DFT results

rSCAN predicts that InSb (uniaxial strain ∥ [110]: +2%) has a volume of 35.3 Å³/atom. Experimentally, unstrained InSb (F-43m) has a volume of 33.85 Å³/atom (diffraction).